{"compound": "tetragonal Al6 Cu1 Pt2", "space_group": "I4/mmm", "system": "(100) surface, film thickness 8.3 Å", "method": "DFT-PBE", "vacuum work function [eV]": 4.45}
{"compound": "monoclinic Bi1 Ge1 Sb1 Te4", "space_group": "Cm", "system": "sheet, number of layers: 2", "method": "PBE+rVV10L", "remark": "doubtful", "vacuum work function [eV]": 5.24}
{"compound": "Al1 Co1", "system": "(001) film, about 12 Å thick, orientation given in the ordered crystal's axes, with silicon in place of the outermost aluminum", "method": "DFT-r2SCAN", "remark": "doubtful", "vacuum work function [eV]": 4.97}
{"compound": "OsRuAl4", "space_group": "C2/m", "system": "(100) surface, 16.7 Å film", "method": "DFT-PBE", "vacuum work function [eV]": 3.04}
{"compound": "tetragonal In1 Sn1", "space_group": "P4/mmm", "system": "(110) surface, film thickness 9.4 Å", "method": "DFT-PBEsol", "vacuum work function [eV]": 4.14}
{"compound": "α-MoSi2", "space_group": "I4/mmm", "system": "(001) surface, film thickness 15.7 Å", "method": "WC", "vacuum work function [eV]": 4.49, "experimental value": "MoSi2 (I4/mmm): work function 4.5 eV"}
{"compound": "rhombohedral Ag2 Bi1 Li4 Pb1", "space_group": "R3m", "system": "(11-20) surface, film thickness 7.1 Å", "method": "DFT-PBEsol", "vacuum work function [eV]": 4.00}
{"compound": "monoclinic Se4 V1 Zr1", "space_group": "Pc", "system": "(010) surface, film thickness 19.0 Å", "method": "DFT-r2SCAN", "vacuum work function [eV]": 5.51}
{"compound": "2H-TaS2", "system": "sheet, number of layers: 2", "method": "DFT (LDA)", "vacuum work function [eV]": 6.20, "experimental value": "TaS2 (P63/mmc): work function 5.6 eV"}
{"compound": "Cu1 Hf2 Pt1", "system": "(110) film, thickness ~9 Å, Au replacing the outermost Cu atoms", "method": "DFT-PBE", "vacuum work function [eV]": 4.09}
{"compound": "orthorhombic Si4 Ti1 V1", "space_group": "F222", "system": "(110) surface, film thickness 6.1 Å", "method": "revPBE", "vacuum work function [eV]": 4.08}
{"compound": "C38-type MnAlGe", "system": "(100) surface, film thickness 9.6 Å", "method": "DFT-PBEsol", "vacuum work function [eV]": 4.64}